[MACE-MPA-0+D3(BJ) (machine-learned potential)] Sn₃ZnO₄ in Amm2, orthorhombic: shear modulus (Hill average) = 16.13 GPa, Young's modulus (Hill average) = 42.55 GPa, Poisson's ratio (Hill average) = 0.319
[PET-OMAD-S (machine-learned potential)] ScYN₂ in Pmmm, orthorhombic: shear modulus (Hill average) = 136.7 GPa, Young's modulus (Hill average) = 327.4 GPa, Poisson's ratio (Hill average) = 0.197, longitudinal speed of sound in a polycrystal = 8.290 km/s, transverse speed of sound in a polycrystal = 5.091 km/s, elastic Debye temperature = 716.3 K
[MACE-MPA-0+D3(BJ) (machine-learned potential)] NaLa₂TaS₃O₃ in Pc, monoclinic: shear modulus (Hill average) = 29.76 GPa, Young's modulus (Hill average) = 77.73 GPa, highest zone-centre vibration of the computed cell = 614.2 cm⁻¹, Poisson's ratio (Hill average) = 0.306, longitudinal speed of sound in a polycrystal = 4.401 km/s, transverse speed of sound in a polycrystal = 2.327 km/s
[PET-OMat-S (machine-learned potential)] Ga₅N₄As in Imm2, orthorhombic: shear modulus (Hill average) = 81.19 GPa, Young's modulus (Hill average) = 201.2 GPa, Poisson's ratio (Hill average) = 0.239, Vickers hardness (empirical estimate) = 12.26 GPa, longitudinal speed of sound in a polycrystal = 6.349 km/s, transverse speed of sound in a polycrystal = 3.717 km/s
[PBEsol] InAlPSb in P222₁, orthorhombic: shear modulus (Hill average) = 29.46 GPa, Young's modulus (Hill average) = 75.90 GPa, Poisson's ratio (Hill average) = 0.288, Vickers hardness (empirical estimate) = 4.449 GPa, longitudinal speed of sound in a polycrystal = 4.673 km/s, transverse speed of sound in a polycrystal = 2.550 km/s
[MACE-MPA-0 (machine-learned potential)] Ba₄AuGa in P4/mmm, tetragonal: shear modulus (Hill average) = 9.97 GPa, Young's modulus (Hill average) = 24.80 GPa, elastic constant C11 = 40.38 GPa, elastic constant C12 = 4.03 GPa, elastic constant C13 = 9.63 GPa, elastic constant C33 = 21.46 GPa
[PET-MAD-S 1.6 (machine-learned potential)] Al₄InNPAs₃ in Cm, monoclinic: shear modulus (Hill average) = 46.34 GPa, Young's modulus (Hill average) = 116.4 GPa, Poisson's ratio (Hill average) = 0.256, Vickers hardness (empirical estimate) = 6.998 GPa, longitudinal speed of sound in a polycrystal = 5.949 km/s, transverse speed of sound in a polycrystal = 3.406 km/s
[PBEsol] BiAlF₆ in R3̄, rhombohedral: shear modulus (Hill average) = 21.79 GPa, Young's modulus (Hill average) = 42.55 GPa, elastic constant C11 = 37.99 GPa, elastic constant C12 = -17.13 GPa, elastic constant C13 = 12.57 GPa
[MACE-MPA-0 (machine-learned potential)] TiIn₃ in I4/mmm, tetragonal: shear modulus (Hill average) = 31.23 GPa, Young's modulus (Hill average) = 82.24 GPa, elastic constant C11 = 109.3 GPa, elastic constant C12 = 75.72 GPa, elastic constant C13 = 42.92 GPa, elastic constant C33 = 131.3 GPa
[SevenNet-l3i5 (machine-learned potential)] Sr₂PtH₄ in I4/mmm, tetragonal: shear modulus (Hill average) = 19.56 GPa, Young's modulus (Hill average) = 49.40 GPa, elastic constant C11 = 69.28 GPa, elastic constant C12 = 24.72 GPa, elastic constant C13 = 15.05 GPa, elastic constant C33 = 65.15 GPa
[PET-OMat-S (machine-learned potential)] Cs4Ca2MgZnAs4 in I-42m: shear modulus (Hill average) = 11.01 GPa, Young's modulus (Hill average) = 27.48 GPa, highest zone-centre vibration of the computed cell = 250.8 cm⁻¹, energy of mixing from Cs2CaMgAs2 and Cs2CaZnAs2 in the P-4m2 structure = 2.741 meV/atom, Poisson's ratio (Hill average) = 0.248, longitudinal speed of sound in a polycrystal = 2.845 km/s
[MACE-MPA-0 (machine-learned potential)] MgAl₂SiO₆ in R3̄, rhombohedral: shear modulus (Hill average) = 131.5 GPa, Young's modulus (Hill average) = 323.4 GPa, elastic constant C11 = 422.1 GPa, elastic constant C12 = 124.8 GPa, elastic constant C13 = 72.55 GPa, elastic constant C33 = 414.2 GPa
[rVV10] CaMn₂O₈ in P3̄m1, trigonal: shear modulus (Hill average) = 12.95 GPa, Young's modulus (Hill average) = 33.40 GPa, elastic constant C11 = 74.57 GPa, elastic constant C12 = 24.08 GPa, elastic constant C13 = 16.23 GPa
[r²SCAN] tetragonal HfO₂: shear modulus (Hill average) = 69.51 GPa, Young's modulus (Hill average) = 187.7 GPa, elastic constant C11 = 407.7 GPa, elastic constant C12 = 252.3 GPa, elastic constant C13 = 70.15 GPa [measured: HfO2 (P21/c): shear modulus 109.2 GPa (powder, sonic resonance at room temperature), Young's modulus 283.6 GPa (powder, sonic resonance at room temperature)]
[MACE-MPA-0 (machine-learned potential)] HfTiPd in P4/nmm, tetragonal: shear modulus (Hill average) = 47.20 GPa, Young's modulus (Hill average) = 126.7 GPa, elastic constant C11 = 190.7 GPa, elastic constant C12 = 85.38 GPa, elastic constant C13 = 117.9 GPa, elastic constant C33 = 179.1 GPa
[PET-MAD-S 1.6 (machine-learned potential)] MgCdIn₄O₈ in F4̄3m, cubic: shear modulus (Hill average) = 51.39 GPa, Young's modulus (Hill average) = 137.9 GPa, elastic constant C11 = 191.8 GPa, elastic constant C12 = 122.4 GPa, elastic constant C44 = 66.87 GPa, Poisson's ratio (Hill average) = 0.342
[PET-OMAD-S (machine-learned potential)] InAl₄P₅ in R3m, rhombohedral: shear modulus (Hill average) = 39.02 GPa, Young's modulus (Hill average) = 100.4 GPa, elastic constant C11 = 137.9 GPa, elastic constant C12 = 52.57 GPa, elastic constant C13 = 43.82 GPa, elastic constant C33 = 151.0 GPa
[r²SCAN] Al₂SbBi in P4̄m2, tetragonal: shear modulus (Hill average) = 29.37 GPa, Young's modulus (Hill average) = 73.76 GPa, elastic constant C11 = 95.00 GPa, elastic constant C12 = 19.38 GPa, elastic constant C13 = 36.59 GPa
[SevenNet-0 (machine-learned potential)] Au₂B in P6₃/mmc, hexagonal (remark: doubtful: it relaxed to a cell whose proportions differ from the given one's by over 8%): shear modulus (Hill average) = 23.21 GPa, Young's modulus (Hill average) = 66.04 GPa, elastic constant C11 = 163.8 GPa, elastic constant C12 = 127.0 GPa, elastic constant C13 = 116.4 GPa, elastic constant C33 = 246.3 GPa
[PET-OMAD-S (machine-learned potential)] Cu₂SnGeP₄ in I4̄, tetragonal: shear modulus (Hill average) = 20.23 GPa, Young's modulus (Hill average) = 56.20 GPa, elastic constant C11 = 97.06 GPa, elastic constant C12 = 78.28 GPa, elastic constant C13 = 75.67 GPa, elastic constant C33 = 107.1 GPa
[PBEsol] CdInAsS in R3m, rhombohedral: shear modulus (Hill average) = 22.06 GPa, Young's modulus (Hill average) = 58.75 GPa, elastic constant C11 = 94.15 GPa, elastic constant C12 = 43.44 GPa, elastic constant C13 = 37.00 GPa, elastic constant C33 = 99.48 GPa
[PET-MAD-S 1.6 (machine-learned potential)] Ca₃Cu₂ in P3̄m1, trigonal: shear modulus (Hill average) = 13.47 GPa, Young's modulus (Hill average) = 35.81 GPa, elastic constant C11 = 49.81 GPa, elastic constant C12 = 28.13 GPa, elastic constant C13 = 28.07 GPa, elastic constant C33 = 47.41 GPa
[PET-OMat-S (machine-learned potential)] ScZrCoZn in P4mm: shear modulus (Hill average) = 35.87 GPa, Young's modulus (Hill average) = 95.80 GPa, elastic constant C11 = 134.5 GPa, elastic constant C12 = 70.61 GPa, elastic constant C13 = 82.31 GPa, elastic constant C33 = 134.6 GPa
[PBEsol] Tl4InP3S3 in Pmm2: shear modulus (Hill average) = 10.44 GPa, Young's modulus (Hill average) = 28.07 GPa, highest zone-centre vibration of the computed cell = 325.9 cm⁻¹, energy of mixing from In5P3S3 and Tl5P3S3 in the Pmm2 structure = 10.88 meV/atom, Poisson's ratio (Hill average) = 0.344, longitudinal speed of sound in a polycrystal = 2.674 km/s